DFT results

compound, space group, measured, method, remark, result
trigonal AlTiTeSe2Cl, P-3m1, -, r2SCAN+D4, -, B0 25 GPa
orthorhombic Mg6AsPN2, Imm2, -, r2SCAN+rVV10, -, mean atomic volume 14.6 A^3/atom
triclinic CaMg15Ge16AsN31, P1, -, DFT (r2SCAN), -, ΔHf -0.70 eV/atom
tetragonal Nb11Pd, P4/mmm, -, DFT (r2SCAN), -, ΔHf -0.05 eV/atom
monoclinic Ba8Si2Te7, P2/c, -, r2SCAN+rVV10, -, calculated density 4.75 g/cc; decomposition energy (negative if stable) 48 meV atom⁻¹; cohesive energy 4.41 eV/atom
beta-Mg2SiO4, -, "Mg2SiO4 (forsterite, Pnma): band gap = 8.7 eV (300 K, normal-incidence specular reflectance)", hybrid DFT (HSE06), -, computed minimum direct band gap 6.64 eV
Sc2MgC, R-3m, -, DFT (r2SCAN), -, largest local moment 0.10 μ_B; μ0M 0.00 T; modulus of the electron spin polarization P(EF) 0.00 %; energetic preference for ferromagnetism over the lowest-lying alternative ordering -13 meV per magnetic atom
rhombohedral Zr10C5As6(0001) slab, R-3m, -, DFT (r2SCAN), -, γ_surf 0.33 J/m^2
Lu5Pd4Zr10N20, C2/m, -, DFT (r2SCAN), -, mean atomic volume 13.9 A^3/atom
monoclinic Bi2Ge2O7, C2/m, -, derived from a search for surface states (r2SCAN), may differ on a face or cut of like energy, surface-to-bulk band gap ratio (semilocal DFT) 100 %
GaWO4F, C2/c, -, DFT (r2SCAN), -, calculated density 5.69 g/cc; cohesive energy 5.62 eV/atom
A15 Mo3Ge(111) slab, Pm-3n, -, DFT (r2SCAN), -, γ_surf 2.76 J/m^2
Nb3W2Si3C, P4/mmm, -, r2SCAN+rVV10, -, mean atomic volume 14.3 A^3/atom
monoclinic CsCaYTe3, P21/m, -, r2SCAN+rVV10, -, magnetization M 0.00 Bohr magnetons per atom
tetragonal BaMgSi, P4/nmm, volume = 27.88 Å³/atom (diffraction), optB86b-vdW, -, mean atomic volume 27.6 A^3/atom
monoclinic Ti5V4C6(001) slab, C2/m, -, DFT (r2SCAN), -, γ_surf 2.60 J/m^2